First-principles data

Within GGA-PBEsol, lonsdaleite silicon (at a (0001) biaxial strain of -1.5%) is found to have a lattice constant a of 3.769 Å and a lattice constant c of 6.372 Å. Experimentally, unstrained Si (Si(IV), hexagonal hP4, P63/mmc) has a = 3.8, c = 6.28 Å (293 K, metastable phase).
Cu2InGaO4 [P-3m1] was studied in SevenNet-0 (machine-learned potential), where its bulk modulus equals 138 GPa.
ordered Na0.5Li0.5Cl [P4/mmm, no. 123] was studied in BLYP (remark: doubtful: it includes the strain energy of another functional's geometry), where its energy of mixing from LiCl and NaCl in the Fm-3m structure equals 31.34 meV/atom.
Within r²SCAN, zincblende aluminum arsenide is found to have a volume of 22.9 Å³/atom. In experiments on AlAs (F-43m), the volume is 22.67 Å³/atom (diffraction).
Within r²SCAN, L12 cerium trialuminide is found to have a formation energy of -0.35 eV/atom.
Within GGA-PBEsol, neutral antisite In on the P sublattice (InP) (site 6 of 8) in ordered In0.375Al0.625P [Cm, no. 8] (supercell size: 32 atoms, reference: pure elements) (remark: doubtful) is found to have a formation energy of 3.32 eV.
Nb2Al [P6_3/mmc, no. 194] was studied in GGA-PBE, where its density of states within about 0.2 eV of the Fermi level equals 0.737 states/eV per atom.
Within GGA-PBEsol, a neutral N monovacancy (VN) (site 4 of 4) in Ti4Zr3N7 [C2/m, no. 12] (supercell of 42 atoms) is found to have a density of states within about 0.4 eV of the Fermi level of 0.405 states/eV per atom.
Within GGA-PBEsol, a slab model of the (110) surface of Ni2Pt (~8 Å thick ({100} of the parent cubic lattice), outermost Pt replaced by Au) is found to have a mean distance to the nearest neighbour of 2.421 Å, a height between the outermost atoms of 5.930 Å and a distance from a replaced site to the nearest atom of the rest of the film of 2.646 Å.
Within r²SCAN, a (110)-oriented surface of YPtSb (yttrium platinum antimonide) [F-43m, no. 216] (film 9.2 angstroms in thickness) is found to have a mean distance to the nearest neighbour of 2.754 Å, a distance between the film's outermost nuclei of 7.236 Å and a shortest distance between two atoms of 2.681 Å.
The (100) surface of Cd2ZnS2Se [I-4m2] (4.1 Å film) was studied in HSE06@PBE, where its ionization potential equals 6.23 eV.
Within PET-MAD-S 1.6 (machine-learned potential), NbLiS3 [R3c, no. 161] is found to have a volume of 19.4 Å³/atom.
Within HSE06@PBE, ordered Ga0.5Al0.5As [P3m1, no. 156] is found to have a computed smallest direct gap of 1.425 eV.
Within GGA-PBEsol, a Sb substitutional on Se (SbSe) in a sheet of ordered InSe0.5S0.5 (11.1% Sb-doped, at an in-plane biaxial strain of -1.2%) is found to have a height between the outermost atoms of 5.850 Å, a mean distance from the doped site to its 3 nearest neighbours of 2.829 Å and a change in area per atom of 0.000 %.
In substituting for Al (site 2 of 2) in GaAlN2 [P3m1] (1 in 8) was studied in RPBE+D3, where its computed widest gap near the Fermi level equals 2.611 eV and its computed gap between filled and empty levels equals 2.611 eV.
TiPrO3 [R-3c, no. 167] was studied in DFT-LDA, where its density of states within about 0.4 eV of the Fermi level equals 1.742 states/eV per atom, its spin polarisation near the Fermi level equals 82.58 % and its largest spin moment on one atom equals 2.201 μB. Experiment gives TiPrO3 (phase not stated) an ordered moment of 1.35 μB (for Pr, 7 K, neutron diffraction).
WC (tungsten carbide) [Immm, no. 71] (at a (110) biaxial strain of -1.5%) was studied in GGA-PBEsol, where its density of states within about 0.4 eV of the Fermi level equals 0.492 states/eV per atom.
Within r²SCAN, C54-titanium disilicide (remark: doubtful: it includes the strain energy of another functional's geometry) is found to have a formation energy of -0.52 eV/atom. Measurements on TiSi2 (Fddd) find a formation enthalpy of -170.9 kJ/mol (powder, high-temperature calorimetry).
Within GGA-PBEsol, Ga2CuInO4 [P-6m2, no. 187] is found to have a lattice constant a of 2.981 Å and a lattice constant c of 12.23 Å.
Within GGA-PBEsol, Sc6B2TlSn [Fm-3m] is found to have a volume of 19.7 Å³/atom.
Within GGA-PBE, a slab model of the (001) surface of HfO2 (hafnia) (thickness ≈ 8 Å, W substituted for the outermost Hf) is found to have an ionization potential of 3.90 eV.
the wurtzite magnesia (11-20) surface [P6_3mc, no. 186] (film 6.6 angstroms in thickness) was studied in DFT-LDA, where its ionization potential equals 5.84 eV. Experiment gives MgO (Fm-3m) an ionisation energy of 6.7 eV (MIES).
ferroelectric LiNbO3 [R3c] was studied in WC, where its volume equals 10.6 Å³/atom. In experiments on LiNbO3 (R3c), the volume is 10.61 Å³/atom (293 K, diffraction).
Within GGA-PBE, ScCsBr2Cl [Cmmm, no. 65] (at a (110) biaxial strain of +2.25%) is found to have a density of states within about 0.4 eV of the Fermi level of 0.562 states/eV per atom.